How well do first-principles methods describe C6H6CoN8O4 (C2/c)?

Volume
- calculated, r²SCAN+rVV10: 9.59 Å³/atom
- experiment: 10.05 Å³/atom (293 K, diffraction)